Computed values

rhombohedral MgZnSn$_2$O$_6$ (magnesium zinc tin oxide) in R3, no. 146, under biaxial strain of +1% in the (11-20) plane by DFT (PBE) -> strain-induced change in total energy 1.504 meV atom⁻¹, mean biaxial stress (tension positive) 2.247 GPa
monoclinic intermetallic SrHf$_5$ in P2/m, no. 10 by DFT (r2SCAN) -> min. Sr–1NN distance 3.180 Å, first-shell Sr bond distance (max.) 3.626 Å
monoclinic yttrium niobate in P2/c, no. 13, under biaxial strain of +0.75% in the (010) plane by DFT (PBE) -> strain-induced change in total energy 1.250 meV atom⁻¹, mean biaxial stress (tension positive) 2.222 GPa
molybdenum ditelluride, ultrathin sheet, uniaxial strain ε$_{xx}$ = +4.8%, x ∥ shortest lattice vector by DFT (PBE) -> IP 4.86 eV
SrMn3Cr4O12 in Im-3 by PBE+U -> lattice constant a 7.503 Å
rhombohedral CdSnS$_2$ (cadmium tin sulfide) in R3m, no. 160, +1.5% [1-100] uniaxial strain, lateral dimensions fixed by DFT-LDA -> computed minimum direct band gap 0.735 eV
half-Heusler MgAuSn, under 6 GPa pressure by DFT (r2SCAN) -> cell volume per atom 20.9 Å^3/atom; vs expt.: MgAuSn (F-43m) at ambient pressure: volume 21.95 Å³/atom (diffraction)
monoclinic LiHgO (lithium mercury oxide) in C2/c, no. 15, under 2.5 GPa pressure by DFT (r2SCAN) -> mass density 8.379 g/cm^3, mean nearest-neighbour distance 2.069 Å, ⟨d⟩ from the Hg site to its 2 NNs 2.453 Å
hexagonal HfZr$_3$N$_4$ (hafnium zirconium nitride) in P-6m2, no. 187, -2.25% (0001) biaxial strain, out-of-plane dimension fixed by DFT (PBEsol) (remark: doubtful: the k-mesh, or the interpolation on it, may be too coarse) -> average DOS within approximately ±0.2 eV of the Fermi level 0.285 states/eV per atom
orthorhombic HfTi$_3$N$_4$Cl$_4$ in Cmm2, no. 35 by PBE+D3(BJ) (remark: doubtful) -> hole conductivity effective mass (directional harmonic mean) 0.363 m₀
rhombohedral Sn$_5$Pb$_4$Si (tin lead silicide) in R3m, no. 160 by DFT (PBE) -> E$_f$ 0.18 eV per atom
cubic zirconium dioxide in Fm-3m, no. 225 by DFT (r2SCAN) -> m$_e$* 0.85 m₀
In2Ga2SeTe3 in Pmm2 by MACE-MPA-0 (machine-learned potential) -> E$_f$ -0.31 eV per atom
rhombohedral LiAlSn$_2$O$_6$ (lithium aluminum tin oxide) in R3, no. 146 by SevenNet-l3i5 (machine-learned potential) -> E$_f$ -1.99 eV per atom
orthorhombic TbMnB$_3$ (terbium manganese boride) in Cmcm, no. 63 by DFT (PBE) -> E$_f$ -0.35 eV per atom
tetragonal YScN$_2$ (yttrium scandium nitride) in I4$_1$/amd, no. 141 by DFT (PBEsol) -> bulk modulus B$_0$ 188 GPa
tungsten diselenide, ultrathin sheet by DFT (PBE) -> min. optical phonon freq. at Γ (imag. as negative) 168.6 1/cm
tetragonal WGeSi in I4mm, no. 107 by DFT (PBEsol) -> average DOS within approximately ±0.2 eV of the Fermi level 0.160 states/eV per atom, Fermi-surface average of v$_F$ 4.934 10⁵ m/s, arithmetic mean of the Voigt and Reuss shear moduli 167.3 GPa, modulus of elasticity (Hill average) 396.8 GPa, c$_{11}$ 385.1 GPa, c$_{12}$ 134.4 GPa
orthorhombic zinc silicate in Pbam, no. 55 by HSE06@PBE -> computed minimum direct band gap 4.240 eV; vs expt.: Zn2SiO4 (willemite, R-3): band gap 5.4 eV
trigonal Sr$_2$CaO$_3$ (strontium calcium oxide) in P-3m1, no. 164 by revPBE+D3 -> m$_e$* 0.52 m₀
AuSbS2 in R3m by DFT (r2SCAN) -> mass density 6.385 g/cm^3, mean nearest-neighbour distance 2.522 Å, lattice constant a 4.488 Å, lattice constant c 17.12 Å, ⟨d⟩ from the Au site to its 4 NNs 2.639 Å
BaZrFe4P4 in C2/m, -1.6% biaxial strain in the (100) plane by DFT (PBE) -> average DOS within approximately ±0.2 eV of the Fermi level 0.652 states/eV per atom, strain-induced change in total energy 2.365 meV atom⁻¹, mean biaxial stress (tension positive) -1.093 GPa
tetragonal lanthanum nickel borocarbide in I4/mmm, no. 139 by SevenNet-l3i5 (machine-learned potential) -> cell volume per atom 11.7 Å^3/atom
trigonal Ge$_5$Sn$_7$ in P3m1, no. 156 by PW91 -> E$_f$ 0.08 eV per atom